| Crystal | Functional | Remark | Total magnetic moment per atom [μ_B/atom] | experiment |
|---|---|---|---|---|
| dolerophanite (Cu2O(SO4)) | rev-vdW-DF2 | in its own antiferromagnetic order | 0.0 | CuS0.5O2.5 (alloy, C2/m): saturation moment per atom 0.0575 μB (along b, 1.5 K, neutron diffraction) |